{"formula": "BiPSc2", "sg": "P63/mmc", "case": "at 2 GPa", "xc": "r2SCAN", "remark": "without LO-TO splitting", "top zone-centre optical mode [1/cm]": 312}
{"formula": "As2BaCu4", "sg": "Cmmm", "case": "-1.2% biaxial strain in the (100) plane", "xc": "PET-OMAD-S (machine-learned potential)", "remark": "without LO-TO splitting", "top zone-centre optical mode [1/cm]": 259}
{"formula": "2H-Si", "case": "-1% uniaxial strain along [0001]", "xc": "HSE12", "remark": "without LO-TO splitting", "top zone-centre optical mode [1/cm]": 537, "experimental value": "unstrained Si (4-layer polytype, P63/mmc): highest zone-centre phonon 516 cm⁻¹ (powder, Raman at room temperature)"}
{"formula": "AgCuIn2Se2Te2", "sg": "P1", "xc": "BEEF-vdW", "remark": "without LO-TO splitting", "top zone-centre optical mode [1/cm]": 182}
{"formula": "CdIn6Y3Zn2", "sg": "C2/m", "xc": "r2SCAN", "remark": "without LO-TO splitting", "top zone-centre optical mode [1/cm]": 189}
{"formula": "GaIn3S2Se2", "sg": "R3m", "case": "at 4.5 GPa", "xc": "HSE06+D3(BJ)", "remark": "without LO-TO splitting", "top zone-centre optical mode [1/cm]": 324}
{"formula": "Al2CuTi3", "sg": "P4/mmm", "xc": "MACE-MPA-0 (machine-learned potential)", "remark": "without LO-TO splitting", "top zone-centre optical mode [1/cm]": 302}
{"formula": "In3GaSb4", "sg": "I-42m", "xc": "PBEsol", "remark": "without LO-TO splitting", "top zone-centre optical mode [1/cm]": 202}
{"formula": "IrLiS2", "sg": "P-3m1", "xc": "r2SCAN+D3(BJ)-ATM", "remark": "without LO-TO splitting", "top zone-centre optical mode [1/cm]": 347}
{"formula": "NbPt3Ru6Ta2", "sg": "C2/m", "case": "at 4 GPa", "xc": "r2SCAN", "remark": "without LO-TO splitting", "top zone-centre optical mode [1/cm]": 243}
{"formula": "Ag3Al2Au3GaY3", "sg": "Imm2", "case": "+1.2% uniaxial strain along [001]", "xc": "PET-MAD-S 1.6 (machine-learned potential)", "remark": "without LO-TO splitting", "top zone-centre optical mode [1/cm]": 212}
{"formula": "VP2", "sg": "C2/m", "xc": "r2SCAN", "remark": "without LO-TO splitting", "top zone-centre optical mode [1/cm]": 447}